Calculations on alpha-CdP$_{2}$ with r2SCAN with independent particles and HSE06's gap, at long wavelengths yield a long-wavelength birefringence in the independent-particle approximation of 0.085 and a n(0) (IPA) of 2.89. In experiments on CdP2 (P43212), the refractive index is 3.422 (single crystal, at 632.8 nm, in the basal plane, 293 K). Calculations on rhombohedral LaGaO$_{3}$ with r2SCAN with independent particles and HSE06's gap, at long wavelengths yield a long-wavelength birefringence in the independent-particle approximation of 0.046 and a n(0) (IPA) of 2.07. Calculations on tetragonal lithium yttrium molybdenum oxide (LiYMo$_{2}$O$_{8}$) (space group I-4) with r2SCAN with independent particles and HSE06's gap, at long wavelengths yield a long-wavelength birefringence in the independent-particle approximation of 0.072 and a n(0) (IPA) of 2.10. With r2SCAN with independent particles and HSE06's gap, at long wavelengths, we obtain for monoclinic titanium tin oxide (Ti$_{3}$SnO$_{8}$) (space group P2) a long-wavelength birefringence in the independent-particle approximation of 0.121 and a n(0) (IPA) of 2.28. With r2SCAN with independent particles and HSE06's gap, at long wavelengths, we obtain for orthorhombic TiGeO$_{4}$ (space group Cmmm) a long-wavelength birefringence in the independent-particle approximation of 0.158 and a n(0) (IPA) of 2.20. Calculations on triclinic AgCu$_{6}$VMo$_{5}$O$_{24}$ (space group P1) with r2SCAN+U with independent particles and r2SCAN+U's gap, at long wavelengths yield a long-wavelength birefringence in the independent-particle approximation of 0.155 and a n(0) (IPA) of 2.41. Calculations on alpha-Ga2O3 (space group R-3c) with r2SCAN with independent particles and HSE06's gap, at long wavelengths yield a long-wavelength birefringence in the independent-particle approximation of 0.027 and a n(0) (IPA) of 1.92. Experiment gives Ga2O3 (R-3c) a refractive index of 2.01 (film, 269 nm, at 633 nm, spectroscopic ellipsometry). With r2SCAN with independent particles and G0W0's gap, at long wavelengths, we obtain for monoclinic gallium aluminum nitride (GaAl$_{2}$N$_{3}$) (space group Cm) a long-wavelength birefringence in the independent-particle approximation of 0.032 and a n(0) (IPA) of 2.02. In experiments on GaAl2N3 (alloy, P63mc), the refractive index is 2.174 (film, in the basal plane, prism coupling at 632.8 nm). Calculations on triclinic Cu$_{5}$O$_{2}$(AsO$_{4}$)$_{2}$ (space group P-1) with r2SCAN+U with independent particles and r2SCAN+U's gap, at long wavelengths yield a long-wavelength birefringence in the independent-particle approximation of 0.202 and a n(0) (IPA) of 2.13. With r2SCAN+rVV10 with independent particles and HSE06's gap, at long wavelengths, we obtain for MnIn2F6 (space group Imma) a long-wavelength birefringence in the independent-particle approximation of 0.047 and a n(0) (IPA) of 1.57. With r2SCAN+rVV10 with independent particles and HSE06's gap, at long wavelengths, we obtain for tetragonal Al$_{2}$SiTe (space group I-42d) a long-wavelength birefringence in the independent-particle approximation of 0.020 and a n(0) (IPA) of 3.07. With r2SCAN+rVV10 with independent particles and HSE06's gap, at long wavelengths, we obtain for wurtzite-stannite Cu$_{2}$ZnSiS$_{4}$ a long-wavelength birefringence in the independent-particle approximation of 0.075 and a n(0) (IPA) of 2.50. With r2SCAN+rVV10 with independent particles and HSE06's gap, at long wavelengths, we obtain for monoclinic BeAl$_{2}$SiN$_{4}$ (space group Pc) a long-wavelength birefringence in the independent-particle approximation of 0.031 and a n(0) (IPA) of 2.01. With r2SCAN with independent particles and HSE06's gap, at long wavelengths, we obtain for tetragonal neodymium europium sulfide (Nd$_{2}$EuS$_{4}$) (space group I-42d) a long-wavelength birefringence in the independent-particle approximation of 0.041 and a n(0) (IPA) of 2.72. Calculations on rhombohedral sodium indium sulfide (NaInS$_{2}$) (space group R-3m) with r2SCAN with independent particles and HSE06's gap, at long wavelengths yield a long-wavelength birefringence in the independent-particle approximation of 0.093 and a n(0) (IPA) of 2.34. With r2SCAN with independent particles and HSE06's gap, at long wavelengths, we obtain for Cu2ZnGeSe2S2 (space group Pmn21) a long-wavelength birefringence in the independent-particle approximation of 0.056 and a n(0) (IPA) of 2.76. With r2SCAN with independent particles and G0W0's gap, at long wavelengths, we obtain for orthorhombic MgGa$_{2}$GeN$_{4}$ (space group Pmn2$_{1}$) a long-wavelength birefringence in the independent-particle approximation of 0.015 and a n(0) (IPA) of 2.13. With r2SCAN with independent particles and HSE06's gap, at long wavelengths, we obtain for orthorhombic Ca$_{2}$BiO$_{2}$(AsO$_{4}$) (space group Cmc2$_{1}$) a long-wavelength birefringence in the independent-particle approximation of 0.085 and a n(0) (IPA) of 1.88. With r2SCAN with independent particles and HSE06's gap, at long wavelengths, we obtain for rhombohedral lanthanum yttrium oxide (La$_{3}$YO$_{6}$) (space group R-3) a long-wavelength birefringence in the independent-particle approximation of 0.009 and a n(0) (IPA) of 1.93. Calculations on LiMgAlMo3O12 (space group R-3) with r2SCAN with independent particles and HSE06's gap, at long wavelengths yield a long-wavelength birefringence in the independent-particle approximation of 0.006 and a n(0) (IPA) of 1.85. With r2SCAN with independent particles and HSE06's gap, at long wavelengths, we obtain for rhombohedral manganese zirconium oxide (MnZrO$_{3}$) (space group R-3) a long-wavelength birefringence in the independent-particle approximation of 0.082 and a n(0) (IPA) of 2.05. With r2SCAN with independent particles and HSE06's gap, at long wavelengths, we obtain for orthorhombic Ba$_{2}$SeO$_{5}$ (space group Pnma) a long-wavelength birefringence in the independent-particle approximation of 0.063 and a n(0) (IPA) of 1.87. With r2SCAN with independent particles and HSE06's gap, at long wavelengths, we obtain for wurtzite-stannite copper zinc germanium sulfide a long-wavelength birefringence in the independent-particle approximation of 0.113 and a n(0) (IPA) of 2.64. Experimentally, Cu2ZnGeS4 (phase not stated) has a refractive index of 2.65 (at 886 nm, at photon energy 1.4 eV). Calculations on tetragonal CuGaGeTe$_{4}$ (space group I-4) with r2SCAN with independent particles and HSE06's gap, at long wavelengths yield a long-wavelength birefringence in the independent-particle approximation of 0.047 and a n(0) (IPA) of 3.43. Calculations on wurtzite-derived ZnTiN$_{2}$ with r2SCAN with independent particles and HSE06's gap, at long wavelengths yield a long-wavelength birefringence in the independent-particle approximation of 0.051 and a n(0) (IPA) of 2.56. Calculations on monoclinic zinc manganese indium sulfide (ZnMnIn$_{4}$S$_{8}$) (space group Cm) with r2SCAN+rVV10 with independent particles and HSE06's gap, at long wavelengths yield a long-wavelength birefringence in the independent-particle approximation of 0.097 and a n(0) (IPA) of 2.42. Calculations on orthorhombic CuSbS$_{2}$ (space group Pnma) with r2SCAN with independent particles and HSE06's gap, at long wavelengths yield a long-wavelength birefringence in the independent-particle approximation of 0.157 and a n(0) (IPA) of 3.34. With r2SCAN+rVV10 with independent particles and HSE06's gap, at long wavelengths, we obtain for hexagonal indium gallium selenide (InGaSe$_{3}$) (space group P6$_{1}$) a long-wavelength birefringence in the independent-particle approximation of 0.055 and a n(0) (IPA) of 2.63. Calculations on monoclinic copper zinc indium sulfide (Cu$_{2}$ZnIn$_{2}$S$_{5}$) (space group Cm) with r2SCAN+rVV10 with independent particles and HSE06's gap, at long wavelengths yield a long-wavelength birefringence in the independent-particle approximation of 0.090 and a n(0) (IPA) of 2.63. With r2SCAN with independent particles and HSE06's gap, at long wavelengths, we obtain for hexagonal Bi$_{2}$Ge$_{3}$O$_{9}$ (space group P6$_{3}$/m) a long-wavelength birefringence in the independent-particle approximation of 0.025 and a n(0) (IPA) of 1.87. With r2SCAN+rVV10 with independent particles and HSE06's gap, at long wavelengths, we obtain for chalcopyrite AgAlS$_{2}$ (space group I-42d) a long-wavelength birefringence in the independent-particle approximation of 0.060 and a n(0) (IPA) of 2.28. In experiments on it, the refractive index is 2.3 (chalcopyrite). Calculations on CaFe2O4-type SrY$_{2}$O$_{4}$ with r2SCAN with independent particles and HSE06's gap, at long wavelengths yield a long-wavelength birefringence in the independent-particle approximation of 0.034 and a n(0) (IPA) of 1.91.